First-principles data

compound	symmetry	system	experimental value	theory	remark	result
alpha-strontium metasilicate	-	(100)-plane biaxial strain: +0.8%	SrSiO3 (C2/c): a = 12.305, b = 7.129, c = 10.861 Å (single crystal, single-crystal diffraction, on the paper's own axes); unstrained SrSiO3 (monoclinic, C2/c): density = 3.65 g/cm³	HSE06	-	lattice parameter a 12.31 Å; b 7.225 Å; unit cell dimension c 10.98 Å; mass density 3.596 g/cc; ⟨dNN⟩ 1.785 Å; shortest O–neighbor distance in the first coordination shell 1.592 Å
L10 InMg	-	-	-	SevenNet-0 (machine-learned potential)	-	ΔHf -0.08 eV/atom
Ba₃Sb₂S₄Te₂	R-3m	-	-	PET-MAD-S 1.6 (machine-learned potential)	doubtful: it includes the strain energy of another functional's geometry	ΔHf -1.40 eV/atom
PdRuGe	P6₃/mmc	-	-	MS1	-	electronic DOS in a window of about ±0.2 eV centered on the Fermi energy 0.741 states/eV per atom
Ba₃Fe₂PbO₉	P-3m1	-	-	HSE06	not the ground state	cell volume per atom 13.3 Å^3/atom
Y2In2Se5S	Cm	-	-	optB88-vdW	-	cell volume per atom 28.7 Å^3/atom
CaFe₂Al₃	P4/mmm	applied [110]–[001] shear of +1.12%	-	HSE06	-	minimum optical phonon frequency ω_min at the Γ point (imaginary modes negative) 107.1 cm^-1
LiCd₂InTe₂Se₂	Fmm2	-	-	N12	-	electron effective mass m* 0.13 m_e
GaAlSe₃	Cc	-	-	r2SCAN	-	total (electronic + ionic) dielectric constant 9.4
Pd₈TeS	P-4	-	-	WC	-	electronic DOS in a window of about ±0.2 eV centered on the Fermi energy 0.486 states/eV per atom
V₂In₃	C2/m	-	-	HSE12	without LO-TO splitting	highest phonon wavenumber at q = 0 (without LO–TO splitting) 337 cm^-1
Hf2ZrInC	P4/mmm	on the lattice of Hf2TiInC	-	SCAN	-	calculated VBM–CBM gap 0.00 eV